Formula; Space group; Case; Theory; Result; experimental value
Ta6Cr5Al; Immm; -; r2SCAN; formation enthalpy 0.0 eV atom⁻¹; -
La₇SiBi₂N₂; I4/mmm; -; r2SCAN+rVV10; "occupation n_5d per La atom 1.9; mean energy of the filled lanthanum 5d states measured from the Fermi level -2.16 eV; occupation n_4f per La atom 0.2; mean energy of the filled lanthanum 4f states measured from the Fermi level -2.02 eV; occupation n_3p per Si atom 2.9; mean energy of the filled silicon 3p states measured from the Fermi level -1.92 eV"; -
Rb₃Ce₂ZrS₆; C2/m; -; r2SCAN+rVV10; "average Rb Bader charge 0.79 e; average Ce Bader charge 1.83 e; average Zr Bader charge 2.04 e; average S Bader charge -1.34 e"; -
Pt₃Au₅; P2/m; -; r2SCAN; "reflectivity (450 nm) 57 %; reflectivity (550 nm) 65 %; reflectivity (633 nm) 69 %; reflectivity (650 nm) 69 %"; -
Ba₃ZnPtO₆; R3̄c; -; r2SCAN; electron band mass 7.20 m_e; -
LiFe₆Ge₄; R3̄m; -; r2SCAN; formation enthalpy -0.1 eV atom⁻¹; -
MgIr₂B₂; I4/mmm; -; r2SCAN; calculated band-gap energy (incl. SOC) 0.00 eV; -
TiH₂Cl₃; P6₃/mmc; -; r2SCAN+U+rVV10; "average Ti Bader charge 1.89 e; average H Bader charge 0.00 e; average Cl Bader charge -0.63 e"; -
BaMgGe; P6₃/mmc; -; r2SCAN; "occupation n_5p per Ba atom 6.0; VBM-referenced center of mass of the occupied Ba 5p partial DOS -13.92 eV; occupation n_4s per Ge atom 1.7; VBM-referenced center of mass of the occupied Ge 4s partial DOS -7.81 eV; occupation n_4p per Ge atom 4.4; VBM-referenced center of mass of the occupied Ge 4p partial DOS -1.46 eV"; -
Cu₆TaNbTe₈; P4̄m2; -; r2SCAN+rVV10; "Cu–Te nearest-neighbor distance 2.59 Å; Nb–Te nearest-neighbor distance 2.65 Å; Ta–Te nearest-neighbor distance 2.65 Å"; -
Rb₂Sm₂PaTe₆; C2/m; -; r2SCAN+rVV10; "average Rb Bader charge 0.80 e; average Sm Bader charge 1.77 e; average Pa Bader charge 1.93 e; average Te Bader charge -1.18 e"; -
Y₃ScAu₄; P4/mmm; -; r2SCAN; "average Y Bader charge 1.73 e; average Sc Bader charge 1.65 e; average Au Bader charge -1.71 e"; -
Sc₄PtAgAu₂; R3̄m; -; r2SCAN; "Re(ε) at 633 nm -4.2; dielectric loss factor ε″ at 633 nm wavelength 7.0"; -
Ta₅Ga₂Sb; Fmmm; -; r2SCAN; "Re(ε) at 633 nm 5.2; dielectric loss factor ε″ at 633 nm wavelength 23"; -
CsTl₂AgTe₂; Pmc2₁; -; r2SCAN+rVV10; V/N 36 Å^3/atom; -
BaSr₁₁; P4/mmm; -; r2SCAN; "normalized volume derivative of the magnetic moment, (V/M)(dM/dV) -0.06; B 11.7 GPa"; -
YbPdZn; Pnma; -; r2SCAN; resistivity × MFP, worst axis 19.2 ×10⁻¹⁶ Ω m²; -
LaNiRhB₂C; I4̄m2; -; r2SCAN; "average Bader volume of La 18.4 Å3; average Bader volume of Ni 12.2 Å3; average Bader volume of Rh 16.6 Å3; average Bader volume of B 6.2 Å3; average Bader volume of C 14.2 Å3"; -
Hf₃Co₇Ni₂; R3̄m; -; r2SCAN; "average Hf Bader charge 1.56 e; average Co Bader charge -0.51 e; average Ni Bader charge -0.54 e"; -
BeBrCl; Ima2; -; r2SCAN+rVV10; "shear elastic modulus 8.0 GPa; elastic modulus 19.7 GPa; Poisson coefficient 0.23; theoretical density 2.85 g/cm^3; B 10.4 GPa; universal anisotropy index (5G_V/G_R + K_V/K_R − 6) 2.8"; -
Sr₂Ni₄Sb₃As; P4̄m2; recoil-free γ-ray resonance absorption by antimony-121; r2SCAN; average isomer shift relative to InSb 1.34 mm/s; -
LiBi₃O₄I₂; Amm2; -; r2SCAN; formation enthalpy -1.3 eV atom⁻¹; -
C₁₈H₃₀Ni₂O₂₄Zn; C2; -; r2SCAN+U+rVV10; magnetic moment at the Ni site 1.73 μB; -
CsRb₃Zn₂H₈; P3̄m1; -; r2SCAN; "hull distance 52 meV/atom; E_coh per atom 2.03 eV atom⁻¹; theoretical density 2.92 g/cm^3"; -
Cu4Sn7S16; R3m; -; r2SCAN; V/N 21 Å^3/atom; -
La₄RhIrSe₂; P2/m; -; r2SCAN+rVV10; "small-sphere absorption in water over the 400–700 nm range 10 μm²/μm³; small-sphere absorption in water over the 700–1350 nm range 7.9 μm²/μm³"; -
strontium yttrium tantalate; Fm3̄m; -; r2SCAN; calculated minimum vertical band gap in the presence of SOC 3.98 eV; Sr2YTaO6 (P21/c): optical gap 4.7 eV (at room temperature, from the onset of optical absorption)
C14H24AuKN2O6S2; P-1; -; r2SCAN+rVV10; "stiffness coefficient c24 2.4 GPa; stiffness coefficient c25 -0.4 GPa; stiffness coefficient c26 2.1 GPa; stiffness coefficient c34 1.4 GPa; stiffness coefficient c35 -1.8 GPa; stiffness coefficient c36 -1.0 GPa"; -
BaTiTe₃; C222₁; -; r2SCAN+rVV10; "Im ε_inter at ħω = 3 eV 9.3; Im ε_inter at ħω = 5 eV 7.8"; -
HoRu₂P₂; I4/mmm; -; r2SCAN; "shear elastic modulus 110 GPa; elastic modulus 274 GPa; Poisson coefficient 0.25; theoretical density 9.27 g/cm^3; B 180 GPa; universal anisotropy index (5G_V/G_R + K_V/K_R − 6) 0.23"; -
YRh₄Al₃; R3̄m; -; r2SCAN; V/N 15 Å^3/atom; -
Rb₂Pb₃I₈; C2/m; -; r2SCAN+rVV10; VBM-referenced center of mass of the occupied I 5p partial DOS -1.18 eV; -